Simulation summary

[PBE] Sr2TiSnO6 (P4/mmm): volume = 13 Å3/atom
[vdW-DF-cx] K5Cl4I (R-3m): computed bandgap energy = 3.8 eV
[PBEsol] NaKNiF4 (I4mm): max. atomic spin moment ms = 1.706 μB, hole effective mass (harmonic mean over directions) = 1.241 m₀
[PBE] Co₃Bi₂S₂ (C2/m, no. 12): ΔEf = -0.2 eV atom⁻¹
[PBEsol] Ba₂RuTaO₆ (P4/mmm, no. 123), +1% (001) biaxial strain: average DOS within approximately ±0.2 eV of the Fermi level = 0.302 states/eV per atom, spin polarisation of the electronic states near the Fermi level = -34.22 %, max. atomic spin moment ms = 0.853 μB, strain energy = 3.320 meV atom⁻¹, average in-plane normal stress (+ tensile, − compressive) = 4.016 GPa
[PET-OMat-S (machine-learned potential)] Sn₃Sb₂ (Pn3̄m, no. 224), +1% (001) biaxial strain: volume = 37 Å3/atom
[PET-OMAD-S (machine-learned potential)] TiNbRu₂ (Fm3̄m, no. 225): volume = 15 Å3/atom
[HSE06] Pb₂Sn₄Se₃Te₃ (P2/m, no. 10), -2.4% (001) biaxial strain: computed bandgap energy = 0.0 eV
[PBE] TaRuRhAl (P4mm, no. 99) (remark: doubtful: it includes the strain energy of another functional's geometry): ΔEf = -0.6 eV atom⁻¹
[PBEsol] titanium(IV) oxide (P4₂/nmc, no. 137): electron band mass = 0.70 m₀ [observed: TiO2 (anatase, I41/amd): electron mass 1 m_e (smallest effective mass, slightly oxygen-deficient)]
[r2SCAN] Fe2Ni (Fd-3m): average DOS within approximately ±0.2 eV of the Fermi level = 0.597 states/eV per atom, spin polarisation of the electronic states near the Fermi level = -50.67 %, max. atomic spin moment ms = 2.728 μB, energy difference ΔE with respect to the I4/mmm phase = 275.6 meV atom⁻¹
[PBEsol] FeCoMnNi (Pmmm, no. 47): average DOS within approximately ±0.2 eV of the Fermi level = 1.393 states/eV per atom, ⟨vF⟩ = 2.457 10⁵ m/s, spin polarisation of the electronic states near the Fermi level = 37.95 %, max. atomic spin moment ms = 1.642 μB
[PBE+D3(BJ)] Cu₂PBr (P6̄m2, no. 187), under an applied pressure of 2 GPa: computed bandgap energy = 0.0 eV
[LDA] ScV₂N₂I (P6̄m2, no. 187): magnetic moment = 0.0 μ_B/atom
[PET-OMat-S (machine-learned potential)] In₂GaAlN₄ (P3m1, no. 156): volume = 14 Å3/atom
[PET-OMat-S (machine-learned potential)] Cd₄S₂SeTe (P3m1, no. 156): volume = 29 Å3/atom
[PBE+U] RuIr₂VO₈ (Cmm2, no. 35): magnetic moment = 0.0 μ_B/atom
[SevenNet-0 (machine-learned potential)] CrAsSe₄, 2D sheet, ε_biax = -3% in plane: strain energy = 10.39 meV atom⁻¹, mean normal membrane stress (tension positive) = -1.533 N/m
[PBE+D3(BJ)] W3MoS8 (P-6m2): volume = 17 Å3/atom
[LDA] Sn₂Ta₄C₃Ge₃ (P3m1, no. 156): average DOS within approximately ±0.4 eV of the Fermi level = 0.558 states/eV per atom
[r2SCAN] Zr₂CrN (P6₃/mmc, no. 194): computed bandgap energy = 0.0 eV
[PBEsol] Sn₃Si₅ (P4̄3m, no. 215), under uniaxial strain of +1.2% in the [111] direction: volume = 25 Å3/atom
[SevenNet-0 (machine-learned potential)] GeZnO₂ (P3m1, no. 156): wavenumber of the lowest-lying optical phonon at the Brillouin zone centre (negative if imaginary) = 44.16 1/cm
[PBE] VMoN₂ (R3̄m, no. 166) (remark: doubtful): D_calc = 7.670 g/cm3, average nearest-neighbor distance ⟨dNN⟩ = 2.090 Å, cell length a = 2.941 Å, c lattice constant = 15.17 Å, mean V-site bond distance (CN = 6) = 2.063 Å
[PET-OMat-S (machine-learned potential)] Sc3SnGe (Pm-3m): volume = 25 Å3/atom
[PBE] WMo2VTe8 (Pmm2) (remark: doubtful: it includes the strain energy of another functional's geometry): ΔEf = -0.2 eV atom⁻¹
[PBEsol] InScO₃ (P6₃/mmc, no. 194), -1% (0001) biaxial strain: strain energy = 3.161 meV atom⁻¹, average in-plane normal stress (+ tensile, − compressive) = -3.887 GPa
[PBE] tungsten(IV) sulfide, 2D sheet, keeping the WSe₂ lattice: computed direct gap Eg,dir = 1.345 eV
[PET-OMAD-S (machine-learned potential)] scandium (Fm3̄m, no. 225): volume = 24 Å3/atom [observed: volume 23.41 Å³/atom (diffraction)]
[vdW-DF-C09] Fe₄CoNi (Pm, no. 6): magnetic moment = 2.1 μ_B/atom
[rev-vdW-DF2] PbGe2C (P3m1), at 1 GPa: volume = 19 Å3/atom
[vdW-DF2] Hf₂SnO₆ (P3̄m1, no. 164) (remark: doubtful: it includes the strain energy of another functional's geometry): ΔEf = -2.9 eV atom⁻¹